First-principles data

At the r2SCAN0 level, YbAs (space group Fm-3m) shows a lattice parameter a of 5.836 Å. As measured, it has a = 5.698 Å (NaCl type).
According to DFT (PBEsol), CoB (space group Pnma) has a lattice parameter a of 5.079 Å, a b of 3.050 Å and a cell parameter along the c axis of 3.882 Å. Experimentally, it has a = 5.25, b = 3.042, c = 3.956 Å (powder X-ray diffraction, on the paper's own axes).
At the revPBE level, B33 ZrNi shows a longitudinal acoustic velocity (v_L) of 4.98 km s⁻¹, a transverse sound velocity of 2.22 km s⁻¹ and a Θ_D of 284 K. In experiments on it, the Debye temperature is 270 K (CrB type).
According to vdW-DF-cx, AlB2-type ThSi2 has a V/N of 20 Å^3/atom. In the lab, it shows a volume of 20.38 Å³/atom (diffraction).
At the DFT (r2SCAN) level, avicennite (Tl2O3) shows a V/N of 15 Å^3/atom. As measured, it has a volume of 14.65 Å³/atom (diffraction).
According to rev-vdW-DF2, YbPO4 (space group I41/amd) has a lattice parameter a of 6.861 Å and a cell parameter along the c axis of 6.033 Å. As measured, YbPO4 (I41/amd) has a = 6.816, c = 5.966 Å (tetragonal).
According to HSE06+D3, Pb (space group Fm-3m) has a bulk modulus B_0 of 55 GPa. Experiment gives Pb (Fm-3m) a bulk modulus of 42 GPa (adiabatic).
According to r2SCAN+D3, defect stannite HgIn2Te4 has a formation energy from the elements of -0.4 eV per atom.
According to r2SCAN+D3, orthorhombic LaInO3 (space group #62) has a formation energy from the elements of -2.8 eV per atom.
According to LAK, WCl4 (space group #12) has a lattice parameter a of 11.873 Å, a b of 6.611 Å, a cell parameter along the c axis of 8.159 Å and a lattice angle β of 131.43 °. Experimentally, it has a = 11.782, b = 6.475, c = 8.062 Å (single crystal, single-crystal X-ray diffraction, on the paper's own axes).
At the B3LYP level, eta′-Cu6Sn5 shows a lattice parameter a of 11.302 Å, a b of 7.450 Å, a cell parameter along the c axis of 10.136 Å and a lattice angle β of 98.85 °. Measurements on it find a = 11.022, b = 7.282, c = 9.827 Å (on the paper's own axes).
According to r2SCAN-L, K3Ta2AsS11 (space group #9) has a V/N of 25 Å^3/atom. Measurements on it find a volume of 24.22 Å³/atom (100 K, diffraction).
According to r2SCAN0, BaTi4O9 (space group #59) has a low-frequency dielectric constant of 38. In experiments on it, the static permittivity is 40 (ceramic, 298 K).
According to optB86b-vdW, chalcopyrite CuGaTe2 has a lattice parameter a of 6.050 Å and a cell parameter along the c axis of 12.078 Å. Experimentally, it has a = 5.99, c = 11.91 Å (experimental value quoted from Hahn et al.).
According to SCAN, Reuss's bound, as under hydrostatic pressure, stibnite Sb2S3 (space group #62) has a bulk modulus B_0 of 24 GPa. In the lab, it shows a bulk modulus of 26.9 GPa.
According to DFT (PBE), beta-Nb3Br8 has a lattice parameter a of 7.161 Å and a cell parameter along the c axis of 43.622 Å. In the lab, it shows a = 7.08, c = 38.975 Å (diffraction).
According to DFT (PBE), V5Ge3 (space group #140) has a V/N of 14 Å^3/atom. As measured, V5Ge3 (P63/mcm) has a volume of 14.23 Å³/atom (diffraction).
At the revTPSS level, rocksalt YN (space group #225) shows a theoretical direct band gap of 0.55 eV. In the lab, it shows a smallest direct gap of 1.45 eV (powder, optical absorption edge).
At the optB86b-vdW level, Ag2WO4 (space group Pnn2) shows a V/N of 14 Å^3/atom.
At the hybrid DFT (HSE06) level, KTP-type RbTiO(AsO4) shows a formation energy from the elements of -2.2 eV per atom.
At the rev-vdW-DF2 level, TlHgCl3 (space group #62) shows a lattice parameter a of 9.099 Å, a b of 4.332 Å and a cell parameter along the c axis of 14.079 Å. In the lab, it shows a = 9.16, b = 4.355, c = 14.04 Å (powder X-ray diffraction, on the paper's own axes).
According to BEEF-vdW, with its ensemble's spread, AlB2-type TiB2 (space group P6/mmm) has a formation energy from the elements of -1.1 eV per atom. When it is measured, the formation enthalpy is -324.1 kJ/mol (hexagonal).
At the r2SCAN+rVV10 level, defect chalcopyrite ZnIn2Te4 shows a formation energy from the elements of -0.5 eV per atom.
According to DFT (r2SCAN), cubic AlAs has an atomization energy per atom of 3.86 eV per atom. In the lab, it shows a cohesive energy of 3.78 eV per atom.
According to DFT (PBEsol), spinel LiTi2O4 (space group #227) has a net magnetization of 0.0 μB/atom.
At the HSEsol level, Tb3Fe5O12 (space group Ia-3d) shows a G_iso of 82.3 GPa, a Young's modulus of a randomly oriented polycrystal of 214 GPa, a ν_iso of 0.301, an elastic stiffness coefficient c11 of 292 GPa, an elastic stiffness coefficient c12 of 122 GPa and an elastic stiffness coefficient c13 of 122 GPa.
At the B3LYP level, PbVO2(SeO3)F (space group #61) (using the r²SCAN-relaxed structure) shows a theoretical direct band gap of 4.38 eV.
According to revPBE, BaFeSi4O10 (space group #130) has a Fe spin magnetic moment m_s of 3.35 Bohr magnetons.
According to rVV10, HoIr (space group #221) has a formation energy from the elements of -0.9 eV per atom. Experimentally, it has a formation enthalpy of -161 kJ/mol (298 K, high temperature calorimetry).
At the BEEF-vdW level, MnWO4 (space group #13) shows a lattice parameter a of 4.842 Å, a b of 5.871 Å, a cell parameter along the c axis of 5.038 Å and a lattice angle β of 90.94 °. In experiments on MnWO4 (P2/c), a = 4.83, b = 5.76, c = 4.994 Å (X-ray diffraction, on the paper's own axes).
According to DFT (r2SCAN), cubic SrCl2 (geometry optimized at the r²SCAN-D4 level) has a clamped-ion dielectric permittivity ε(∞) of 2.78. In experiments on it, the electronic permittivity is 2.86 (Lorentz-oscillator analysis of infrared reflectivity).
At the optB86b-vdW level, jeppeite (K2Ti6O13) (space group C2/m) shows a theoretical E_gap of 2.9 eV. In experiments on it, the band gap is 3.5 eV (powder).